Simulation summary

formula  space group  method  V/N [Å3/atom]  measured
PdSO3  P2_1/m, No. 11  r²SCAN+rVV10  13.9  -
SnPb5Br12  C2/m, No. 12  r²SCAN+rVV10  34.9  -
Fe7Ga3  C2/m  DFT-r2SCAN  12.4  -
AgIr2Ca6  Immm, No. 71  DFT-r2SCAN  27.7  -
Zn4Pt2Rh  I4/mmm, No. 139  DFT-r2SCAN  15.2  -
TiMnRuGe  I-4m2  DFT-r2SCAN  14.0  -
AcNd2K3Te6  C2/m, No. 12  r²SCAN+rVV10  38.2  -
Al3PtSc4  P4/mmm, No. 123  DFT-r2SCAN  18.8  -
Sn2GaMgSr  I-4m2, No. 119  DFT-r2SCAN  27.2  -
Pd4NiCr  C2/m, No. 12  DFT-r2SCAN  14.2  -
C10H12Nd2O14  P-1, No. 2  r²SCAN+rVV10  9.7  volume = 10.14 Å³/atom (291 K, diffraction)
antifluorite K2ReCl6  Fm-3m  r²SCAN+rVV10  25.6  volume = 26.64 Å³/atom (diffraction)
Sn4Pd3RhBa2  P-4m2, No. 115  DFT-r2SCAN  24.3  -
ScTa5Ru6  Cmmm  DFT-r2SCAN  15.8  -
Ti8CN2  C2/m, No. 12  DFT-r2SCAN  13.6  -
Cu3Pd3Fe2  Immm, No. 71  DFT-r2SCAN  13.0  -
C20H6F10N2O2  P-1  r²SCAN+rVV10  10.7  -
Mn3CoO8  P6_3mc, No. 186  r²SCAN+U  9.8  -
InYLi2Br6  R3, No. 146  r²SCAN+rVV10  28.6  -
Sn4Pt3IrLa2  P-4m2, No. 115  DFT-r2SCAN  22.5  -
SnAg  Cmcm, No. 63  DFT-r2SCAN  22.1  -
CeAcB2O6  C2/c, No. 15  r²SCAN+U  13.4  -
ScOF  Pmmn, No. 59  r²SCAN+rVV10  11.5  ScOF (P21/c): volume = 11.46 Å³/atom (diffraction)
SnRb2Br5Cl  I4mm, No. 107  r²SCAN+rVV10  32.2  -
MoWV  Cm, No. 8  DFT-r2SCAN  14.9  -
AuCuSe3S  P2_1/m, No. 11  DFT-r2SCAN  21.7  -
GaNiLa2  P2_1/m, No. 11  DFT-r2SCAN  25.0  -
AlAu3La2  Fmmm, No. 69  DFT-r2SCAN  24.1  -
PuB4  P4/mbm, No. 127  DFT-r2SCAN  10.2  volume = 10.12 Å³/atom (diffraction)
AlNb2Zr  Cmcm, No. 63  DFT-r2SCAN  19.0  -
RuSrBa2O6  Fm-3m, No. 225  DFT-r2SCAN  15.6  -
Sn3Ru4Mg  I4/mmm, No. 139  DFT-r2SCAN  15.9  -